Crystal  Symmetry  System  measured  Theory  Theoretical direct band gap [eV]
Zn₂HgCdS₄  P3m1  under biaxial strain of +2% in the (10-10) plane  -  DFT-LDA  0.450
NaLi7O4  P-43m  +1.5% shear strain between [110] and [001]  -  HSE06@PBE  6.043
ordered Mo₀.₅W₀.₅O₃  Amm2  (001) biaxial strain, ε_∥ = +1.6%, ε_⊥ = 0  -  HSE06@PBE  2.991
MgKHBr₂  Pmmm  same cell size and shape as RbMgHBr₂  -  GW (G₀W₀@PBE)  6.513
zinc-blende ZnS  F-43m  -  band gap 3.7 eV (295 K, optical transmission)  GW (G₀W₀@PBE)  3.105
rock-salt LaN  Fm-3m  +4.5% [110]/[001] shear strain  -  LAK  0.510
SnAlSrH  P3m1  -  -  GW (G₀W₀@PBE)  1.602
BiSbTe₃  -  nanosheet  -  PBE+D3(BJ)  1.091
PbFCl-type BaFBr  -  -  optical gap 7.6 eV (excitation spectrum threshold)  GLLB-SC  8.460
AgRhCs₄C₄  P-3m1  -  -  HSE06@PBE  1.765
ordered Sn₀.₇₅Ge₀.₂₅O₂  I-42m  (001) biaxial strain, ε_∥ = +2.4%, ε_⊥ = 0  -  r²SCAN  1.232
BN  P-6m2  -  BN (hexagonal (layered), P63/mmc): smallest direct gap 6.42 eV (film, 300 K, photocurrent excitation spectroscopy)  LDA (VWN)  4.293